Computed values

CaNbO3 (Pnma); DFT-HSE06; calculated band-gap energy 0.35 eV
Cd4MnIn2Te8 (I-4m2); DFT-HSE06; calculated band-gap energy 1.59 eV
AgBiOS (P4/nmm); HSE06 with spin-orbit coupling; calculated band-gap energy 1.15 eV [observed: band gap 1.5 eV (tetragonal ZrSiCuAs type, powder, diffuse reflectance UV-Vis)]
VSe (P63/mmc); DFT-HSE06; calculated band-gap energy 2.69 eV
FeIrBr6 (P-31c); DFT-HSE06; calculated band-gap energy 1.90 eV
HgBeTe2 (I-42d); DFT-HSE06; calculated band-gap energy 1.89 eV
AlTeI (Pnma); DFT-HSE06; calculated band-gap energy 3.02 eV
PbAs2O6 (P-31m); DFT-HSE06; calculated band-gap energy 3.83 eV